DFT-PBEsol run on ordered Zr₀.₇₅Hf₀.₂₅O₂ (space group Amm2) finished: average volume per atom = 11 Å³/atom
revPBE+D3 run on MgSn₅O₆ (space group P4mm), +2.4% (001) biaxial strain, out-of-plane dimension fixed finished: hole eff. mass (directional harmonic avg.) = 1.622 m0
SevenNet-0 (machine-learned potential) run on InGa2AlO6 (space group R3), +1.2% biaxial strain in the (0001) plane finished: average volume per atom = 11 Å³/atom
r2SCAN+D3(BJ) run on Nb₂WMoSe₈ (space group Pmm2), +1% (010) biaxial strain, out-of-plane dimension fixed finished: density of states within about 0.4 eV of the Fermi energy = 0.482 states/eV per atom
DFT-PBE run on Sr₂SnNbO₆ (space group P4/mmm) finished: ΔEf = -2.5 eV atom⁻¹
PBE+D3 run on elemental selenium (space group Pbam) (remark: doubtful) finished: mean magnitude of the group velocity on the Fermi surface = 10.09 10⁵ m/s
DFT-PBE run on vacancy-ordered double perovskite cesium hexaiodohafnate finished: calculated direct band gap = 2.232 eV
DFT-PBE run on InNaSe (space group P4/mmm) finished: average volume per atom = 32 Å³/atom
GFN1-xTB (tight binding) run on hcp Ir (space group P63/mmc) finished: GH = 69.19 GPa, E_Hill = 186.9 GPa, energy relative to fcc = 60.05 meV atom⁻¹; vs experiment: Ir (A1 (fcc), Fm-3m): shear modulus = 208.88 GPa; Ir (fcc, Fm-3m): Young's modulus = 515 GPa
WC run on ReMoO₆ (space group P4/nmm) (remark: doubtful) finished: density of states within about 0.4 eV of the Fermi energy = 0.153 states/eV per atom
DFT-PBEsol run on CsRbSiBrI₅ (space group Imm2), +2.4% isotropic strain within the (001) plane finished: average volume per atom = 39 Å³/atom
MACE-MPA-0 (machine-learned potential) run on cubic perovskite CsCdBr3 (space group Pm-3m) finished: GH = 11.96 GPa, E_Hill = 30.67 GPa, stiffness matrix element C11 = 42.19 GPa, stiffness matrix element C12 = 14.08 GPa, stiffness matrix element C44 = 10.74 GPa, isotropic Poisson ratio (VRH) = 0.282; vs experiment: CsCdBr3 (P63/mmc): shear modulus = 4.5 GPa (G44 = G55, approximate)
MACE-MPA-0 (machine-learned potential) run on BaSnO2Te (space group P4/mmm) finished: bulk elastic modulus = 60 GPa
HSE06@PBE run on germanium(II) selenide, 2D slab, under an in-plane biaxial strain of +0.8% finished: ionization energy = 4.5 eV
DFT-PBE run on MgZn₅S₄Te₂ (space group P3m1) finished: calculated electronic band gap = 0.2 eV
PET-OMAD-S (machine-learned potential) run on plumbous chloride, 2D slab finished: mean 2D Young's modulus = 14.05 N/m
DFT (LDA) run on AgIn₂Au (space group Cmmm) (remark: doubtful) finished: density of states within about 0.2 eV of the Fermi energy = 0.264 states/eV per atom, mean magnitude of the group velocity on the Fermi surface = 11.14 10⁵ m/s
DFT-PBEsol run on Hf₅CuSn₃ (space group P6₃/mcm), +1.2% uniaxial deformation along [0001] finished: average volume per atom = 20 Å³/atom
PET-OMAD-S (machine-learned potential) run on beta-tritin tetranitride (space group P6₃/m) finished: lowest zone-center optical phonon frequency (negative if imaginary) = -267.3 cm^-1
PET-OMAD-S (machine-learned potential) run on Ag₃Sn (space group Pm3̄m) finished: average volume per atom = 18 Å³/atom; vs experiment: Ag3Sn (Pmmn): volume = 18.49 Å³/atom (diffraction)
GLLB-SC run on BaSnBr₄ (space group P4/nmm) finished: calculated direct band gap = 4.407 eV
DFT-PBE run on B1 tantalum(IV) carbide finished: average volume per atom = 11 Å³/atom; vs experiment: volume = 11.04 Å³/atom (diffraction)
DFT-PBE run on Pd₆Ge₂Si (space group P6̄), strained +0.75% in shear between [0001] and [112̄0] finished: density of states within about 0.2 eV of the Fermi energy = 0.225 states/eV per atom, energy difference ΔE with respect to the unstrained lattice = 0.173 meV atom⁻¹, shear stress σs = 0.575 GPa
SevenNet-0 (machine-learned potential) run on Tl₃SbS₃ (space group R3m), +1.5% uniaxial deformation along [112̄0] finished: average volume per atom = 30 Å³/atom
DFT-PBE run on ScVSi₂ (space group Pmma), 5 GPa finished: lattice parameter along the a axis = 4.097 Å, b-axis length = 7.019 Å, cell length c = 4.083 Å, theoretical density = 4.301 g/cm³, average nearest-neighbor distance = 2.577 Å, shortest V nearest-neighbour distance = 2.526 Å
DFT (LDA) run on TaInPCl, 2D slab (remark: doubtful) finished: electron work function = 4.3 eV
PBE0@PBE run on AgInSTe (space group Cc), P1 ordering, 67% unlike pairs finished: calculated electronic band gap = 1.6 eV
DFT-HSE06 run on Ba₂ScNbO₆ (space group P4/mmm), +1% uniaxial deformation along [110] finished: calculated electronic band gap = 1.7 eV
DFT-PBE run on Ga₄AlAsPSb₃ (space group Cm), -1.5% uniaxial deformation along [001] finished: calculated electronic band gap = 0.3 eV
DFT-PBE run on Hf2ZrNbO8 (space group Pmm2), -2% biaxial strain in the (001) plane finished: energy difference ΔE with respect to the unstrained lattice = 16.64 meV atom⁻¹, average in-plane stress (σxx + σyy)/2 (tensile > 0) = -11.89 GPa
DFT-PBE run on LiInOTe (space group Pmm2), -1.5% biaxial strain in the (001) plane finished: average volume per atom = 22 Å³/atom
PET-OMAD-S (machine-learned potential) run on In₆Se₇ (space group P2₁/m) finished: ΔEf = -0.5 eV atom⁻¹